Simulation summary

wittichenite BiCu₃S₃
functional: r²SCAN, corrected for spin-orbit coupling
formation energy per atom: -0.3 eV atom⁻¹
observed: formation enthalpy = -209.9 kJ/mol (powder, 298 K, EMF with solid electrolyte)

Ba2SmInTe5 (Cmc21)
functional: HSEsol
formation energy per atom: -1.5 eV atom⁻¹

tetragonal Na3PS4 (P-421c)
functional: LDA
maximum phonon frequency at Γ with the non-analytical term correction: 556 cm^-1

trippkeite copper(II) metaarsenite
functional: RPBE, Reuss's bound, as under hydrostatic pressure
remark: it relaxed far from the starting structure
bulk modulus B: 1 GPa

Tl3AsSe3 (R3m)
functional: r²SCAN
a: 10.077 Å
c: 7.193 Å
observed: a = 9.8, c = 7.08 Å

cubic barium boride (BaB₆) (Pm3̄m, No. 221)
functional: vdW-DF2
orientation-averaged shear modulus G: 125 GPa
Young's modulus (isotropic average): 289 GPa
orientation-averaged Poisson's ratio: 0.153
elastic stiffness coefficient c11: 354 GPa
elastic stiffness coefficient c12: 31.3 GPa
elastic stiffness coefficient c13: 31.3 GPa
observed: Young's modulus = 385.4 GPa (293 K)

tetragonal Zr₂Co (I4/mcm, No. 140)
functional: r²SCAN
remark: in its own antiferromagnetic order
magnetic moment: 0.0 μ_B/atom

zabuyelite (Li2CO3) (C2/c)
functional: B3LYP
cell volume per atom: 10 Å^3/atom
observed: volume = 9.74 Å³/atom (diffraction)